DFT results

crystal  space group  system  theory  result  measured
Zr$_{4}$Al$_{2}$SbP  Pm, #6  (001) plane strained biaxially by +1.5%  PBEsol  lattice constant a 5.516 Å; lattice constant b 3.943 Å; lattice constant c 7.129 Å; density 6.121 g/cm³; mean distance to the nearest neighbour 2.689 Å; shortest distance from P to its first shell of neighbours 2.544 Å  -
SnGe$_{9}$  R3m, #160  -  LDA  lattice constant a 4.042 Å; lattice constant c 49.55 Å; density 5.488 g/cm³; mean distance to the nearest neighbour 2.450 Å  -
ScFeGe  P$\bar{6}$2m, #189  uniaxial strain ε = +1.6% along [0001]  PBE  lattice constant a 6.450 Å; lattice constant c 4.029 Å; density 5.951 g/cm³; mean distance to the nearest neighbour 2.590 Å; shortest distance from Fe to its first shell of neighbours 2.484 Å; longest distance from Fe to its first shell of neighbours 2.570 Å  unstrained ScFeGe (P-62m): a = 6.547 Å
CdHgS$_{2}$  R3m, #160  (0001) plane strained biaxially by +2.4%  r2SCAN  lattice constant a 4.284 Å; lattice constant c 19.98 Å; density 5.916 g/cm³; mean distance to the nearest neighbour 2.575 Å; shortest distance from S to its first shell of neighbours 2.565 Å; longest distance from S to its first shell of neighbours 2.593 Å  -